Computed values

HSE06@PBE run on GaN (gallium nitride), (10-10) facet, 13.9-Å-thick slab finished: computed smallest direct gap = 2.681 eV; vs lab value: bulk GaN (wurtzite, P63mc): band gap = 3.5 eV
HSEsol run on Ta2ScYO8 [P2, no. 3] finished: computed band gap = 5.73 eV
DFT-PBEsol run on EuSrAsI [R3m], (11-20) surface, 4.5 Å film finished: mean distance to the nearest neighbour = 2.941 Å, distance between the film's outermost nuclei = 2.688 Å, shortest distance between two atoms = 2.830 Å
DFT (r2SCAN) run on (1 0 0)-oriented epsilon-SnAg3 surface [Pmmn, no. 59], 4.8-Å-thick slab finished: mean distance to the nearest neighbour = 2.943 Å, distance between the film's outermost nuclei = 2.601 Å, shortest distance between two atoms = 2.936 Å